First-principles data

We ran SevenNet-0 (machine-learned potential) on Mg2HgO3 [R-3m, No. 166] and found that its formation enthalpy is -1.90 eV per atom.
We ran HSE06 on AuCu [Pm-3m] (remark: doubtful: it includes the strain energy of another functional's geometry) and found that its formation enthalpy is -0.07 eV per atom. Experiment gives AuCu (P4/mmm) a formation enthalpy of -18 kJ/mol.
We ran LDA on CsKLa2O4 [P-6m2, No. 187] (remark: doubtful: it includes the strain energy of another functional's geometry) and found that its formation enthalpy is -2.90 eV per atom.
We ran mBEEF on La2W4SiGe3C2 [I4mm] and found that its formation enthalpy is -0.32 eV per atom.
We ran AM05 on Ba2NiCu [Amm2] and found that its formation enthalpy is 0.09 eV per atom.
When TaSnSSe3 [P3m1] is calculated with optB88-vdW, the formation enthalpy is -0.47 eV per atom.
When ZrTeHBr [R3m, No. 160] is calculated with RPA@r2SCAN, the formation enthalpy is -1.12 eV per atom.
When Cs2NaAsCl6 [Fm-3m, No. 225] is calculated with r2SCAN+D3(BJ) (remark: doubtful: it includes the strain energy of another functional's geometry), the formation enthalpy is -1.76 eV per atom.
When CaMg2H6 [P4/mmm] is calculated with r2SCAN, the formation enthalpy is -0.39 eV per atom.
We ran PBEsol on Gd2AsN [P4/mmm, No. 123] and found that its formation enthalpy is -1.21 eV per atom.
We ran PBEsol on BaPdAgSnGe [Imm2, No. 44] and found that its formation enthalpy is -0.53 eV per atom.
We ran r2SCAN on TaNiGe [P6_3mc, No. 186] and found that its formation enthalpy is -0.35 eV per atom.
We ran r2SCAN on Ga2CO [P-4m2, No. 115] and found that its formation enthalpy is -0.73 eV per atom.
When Mg2Cd5Te7 [R3m, No. 160] is calculated with HSE06, the formation enthalpy is -0.73 eV per atom.
When BaGa4Ge3 [P4/mmm] is calculated with PBEsol, the formation enthalpy is -0.23 eV per atom.
We ran LDA on Cd7S5SeTe [R3m, No. 160] (remark: doubtful: it includes the strain energy of another functional's geometry) and found that its formation enthalpy is -0.51 eV per atom.